Calculated properties

Compound; Symmetry; Case; Theory; Remark; Result; observed
VSbO₅; #62; -; r²SCAN+U; -; magnetization M 0.00 Bohr magnetons per atom; -
YSiSe₃; #14; (011) facet; r²SCAN+rVV10; -; surface formation energy 0.44 J/m²; -
praseodymium indium oxide (Pr₃InO); #221; -; r²SCAN; 4f moments left out; magnetization M 0.00 Bohr magnetons per atom; -
intermetallic Y₂CoSn₆; #65; -; r²SCAN; -; ΔHf -0.41 eV/atom; -
hafnium palladium nitride (Hf₃PdN); #63; -; r²SCAN; -; ΔHf -1.17 eV/atom; -
praseodymium molybdenum nitride (PrMoN₂); #62; -; r²SCAN; -; ΔHf -1.08 eV/atom; -
CuHg₂BSe₄; #121; face: (0 0 1); r²SCAN; -; proportion of the equilibrium crystal habit covered by {001} faces 0.0 %; -
barium lead telluride (BaPb₃Te₄); #65; -; HSE; -; "calculated min. direct gap 1.49 eV; calculated Eg^SOC 0.47 eV"; -
InGaO2; Ima2; -; r²SCAN; -; "density 6.13 g/cm³; decomposition energy ΔEd (compound minus competing phases) 155 meV/atom; E_coh 4.27 eV/atom"; -
praseodymium tantalum oxide (PrTaO₄); #14; -; G0W0 from r²SCAN; 4f levels left out; calculated G0W0 band gap 5.59 eV; -
platinum tin phosphide (Pt₅SnP); #123; -; r²SCAN; -; volume per atom 15.9 Å³ per atom; -
intermetallic UFeZn₂; #11; (100) facet; r²SCAN; -; surface formation energy 1.67 J/m²; -
BaTm2Te4; Pnma; -; r²SCAN; -; volume per atom 34.9 Å³ per atom; volume 34.16 Å³/atom (diffraction)
Al(SO4)F; P-1; -; HSE; -; calculated bandgap 8.73 eV; -
CuAl2-type Ta₂Ni; -; (001) facet, spin-unpolarized; r²SCAN; -; work function φ 4.33 eV; -
lithium chromium titanium oxide (LiCrTiO₄); #74; -; r²SCAN+U; -; bulk modulus B 138 GPa; -
strontium cadmium oxide (Sr₃CdO); #123; (100) facet; r²SCAN+rVV10; -; surface formation energy 0.60 J/m²; -
ruthenium germanide (RuGe₂); #12; -; r²SCAN; -; "modulus of rigidity (G) 103 GPa; Young modulus 253 GPa"; -
manganese rhodium sulfide (Mn₄RhS₈); #12; -; r²SCAN; -; ΔHf -0.80 eV/atom; -
lead magnesium gallium nitride (PbMgGa₂N₄); #121; -; DD-r²SCANH with spin-orbit coupling; -; calculated bandgap 1.73 eV; -
vanadium gallium nitride (V₄Ga₂N); #141; -; r²SCAN+rVV10; -; "modulus of rigidity (G) 91 GPa; Young modulus 230 GPa"; -
yttrium aluminum oxide (Y₄Al₂O); #139; -; r²SCAN; -; magnetization M 0.00 Bohr magnetons per atom; -
InGeS₃; #162; -; r²SCAN; -; volume per atom 23.7 Å³ per atom; -
intermetallic Li₂Mg₄Zn₃; #164; -; r²SCAN; -; "density 3.32 g/cm³; decomposition energy ΔEd (compound minus competing phases) 29 meV/atom; E_coh 1.73 eV/atom; Fermi-level density of states 0.21 per eV per atom"; -